DFT (PBEsol) gives Hf4NbN5 [R-3m] a volume per atom of 11.2 Å^3/atom.
DFT (PBEsol) gives Ba3TiO5 [I4/mcm] a calculated energy band gap of 2.78 eV.
PBE+D3(BJ) predicts that CdZnO2 [Pmc21] (+2.25% (010) biaxial strain) has a frequency of the lowest Γ-point optical mode (negative values denote imaginary frequencies) of 49.87 cm⁻¹.
DFT (PBE) gives NbMoN2 [P63/mmc] (+1.6% [0001] uniaxial strain) a volume per atom of 10.6 Å^3/atom.
r2SCAN meta-GGA predicts that LiPt2Sn [Fm-3m] has a formation energy per atom of -0.62 eV/atom.
GFN1-xTB (tight binding) predicts that WMoSe4 [P-6m2] (+0.75% biaxial strain in the (0001) plane) has a strain energy Es of 1.225 meV per atom and a half-trace of the in-plane stress tensor (compression negative) of 1.320 GPa.
HSE06 hybrid DFT predicts that Ge2Sc2Te5 [P-3m1] has a calculated energy band gap of 1.12 eV.
PET-OMAD-S (machine-learned potential) gives AlInN2 [P4/mmm] a volume per atom of 10.7 Å^3/atom.
DFT-LDA gives Mn2CoNi [Pmmm] a total magnetic moment per atom of 0.00 μB/atom.
DFT (PBE) gives TaSbO5 [Cmmm] a volumetric mass density of 4.777 g/cc, an average nearest-neighbor distance of 1.919 Å, an a-axis length of 7.534 Å, a length of lattice vector b of 9.385 Å, a lattice parameter c of 7.525 Å and an avg. NN distance at the Sb site (5 neighbors) of 1.931 Å.
PET-OMat-S (machine-learned potential) predicts that Sr3PBi [P-6m2] has a G_Hill of 5.58 GPa, a Young's modulus (Voigt–Reuss–Hill average) of 15.56 GPa, a C11 of 33.15 GPa, a C12 of 30.49 GPa, a C13 of 9.93 GPa and a C33 of 53.60 GPa.
PET-MAD-S 1.6+D3(BJ) (machine-learned potential) predicts that PbZnSe2 [P3m1] has a volume per atom of 29.4 Å^3/atom.
WC predicts that TiTaCo6 [P4/mmm] (+4.5% biaxial strain in (100), no Poisson relaxation) has a total magnetic moment per atom of 0.57 μB/atom.
MACE-MPA-0 (machine-learned potential) predicts that PbCdSeTe [R3m] (at 4.5 GPa) has a volume per atom of 27.0 Å^3/atom.
DFT (PBEsol) predicts that HfSiO4 (hafnium silicate) [P21] has a calculated direct gap Eg,dir of 3.803 eV.
revPBE gives Si5Ge7P16 [P1] a calculated energy band gap of 0.39 eV.
WC gives Cs4HfZrI12 [R-3m] (remark: doubtful: it includes the strain energy of another functional's geometry) a formation energy per atom of -1.66 eV/atom.
r2SCAN meta-GGA predicts that In2Ga3P5 [R3m] has a volume per atom of 22.4 Å^3/atom.
DFT (PBEsol) predicts that Co4GaGe3 [R3] (+2% (11-20) biaxial strain) has a mean density of states in a window of roughly ±0.2 eV centred on EF of 0.712 states/eV per atom, a spin polarization ratio near the Fermi energy of -52.48 %, a maximum atom-resolved spin moment of 0.279 μB and a half-trace of the in-plane stress tensor (compression negative) of 5.779 GPa.
r2SCAN meta-GGA gives SnSi2 [C2/m] (in the GeSi2 lattice) an average nearest-neighbor distance of 2.332 Å and an avg. NN distance at the Sn site (4 neighbors) of 2.587 Å.
DFT (PBEsol) gives BaSrZr2O6 [Amm2] a frequency of the lowest Γ-point optical mode (negative values denote imaginary frequencies) of -34.09 cm⁻¹.
MACE-MPA-0 (machine-learned potential) predicts that Pb2NbSnO6 [Pmm2] (remark: without LO-TO splitting) has a highest optical phonon frequency at Γ of 797 cm⁻¹.
PET-OMat-S (machine-learned potential) gives fluorite-type CoSi2 [Fm-3m] (at 6 GPa) a volume per atom of 12.5 Å^3/atom. Experimentally, CoSi2 (Fm-3m) at ambient pressure has a volume of 12.87 Å³/atom (diffraction).
DFT-LDA predicts that HgZnSeTe [R3m] has a bulk modulus B of 53 GPa.